r²SCAN run on Na2SiO3 (space group Cmc21) finished: volume = 13 Å³/atom; vs experimental value: volume = 12.58 Å³/atom (diffraction)
GGA-PBEsol run on AlGaS2Te (space group Imm2), 1/1 superlattice (remark: doubtful: two programs disagree under PBEsol) finished: volume = 25 Å³/atom
SCAN run on NbWC2 (space group Pmm2), 1/1 superlattice finished: density of states within about 0.4 eV of the Fermi level = 0.556 states/eV per atom
mBJ run on NaLiSc2S4 (space group P3m1), 2/2 superlattice finished: mean electron effective mass = 1.01 m_e
vdW-DF-C09 run on Nb4Co4InGa (space group P4/m), 1/1 superlattice finished: density of states within about 0.4 eV of the Fermi level = 0.678 states/eV per atom
GGA-PBEsol run on MoPt2 (space group I4/mmm) finished: elastic constant C33 = 446.7 GPa, elastic constant C44 = 125.4 GPa, Poisson's ratio (Hill average) = 0.303, longitudinal speed of sound in a polycrystal = 5.049 km/s, transverse speed of sound in a polycrystal = 2.682 km/s, elastic Debye temperature = 362.2 K
CAM-B3LYP run on ordered CdSe0.25Te0.75 (space group R3m) finished: theoretical band gap = 3.6 eV
GGA-PBEsol run on VMoWSi3C6 (space group P3m1), 1/1 superlattice finished: density of states within about 0.4 eV of the Fermi level = 0.435 states/eV per atom
MACE-MPA-0 (machine-learned potential) run on MgAlY6C2 (space group P4/mmm), 1/1 superlattice finished: formation energy = -0.3 eV/atom
r²SCAN+D3(BJ) run on Sc4AuCuAgCd (space group R3m), 1/1 superlattice finished: volume = 19 Å³/atom
GGA-PBEsol run on hcp Lu finished: theoretical band gap = 0.0 eV; vs experimental value: band gap = 0 eV (a metal, no gap)
WC run on Ca2LuGeN (space group P4/mmm) finished: density of states within about 0.4 eV of the Fermi level = 0.092 states/eV per atom
HSE03 run on Mn2VSi (space group F-43m) (remark: doubtful) finished: theoretical band gap = 0.0 eV
GGA-PBEsol run on LaYAl2O6 (space group P4/mmm), 2 + 2 superlattice finished: mean electron effective mass = 0.50 m_e
HSE run on CsRb3Pt2Sb4 (space group Amm2) finished: formation energy = -0.6 eV/atom
r²SCAN+D3(BJ) run on In2SeS, sheet, two layers, parallel, S over a hollow (remark: doubtful) finished: electron affinity = 4.4 eV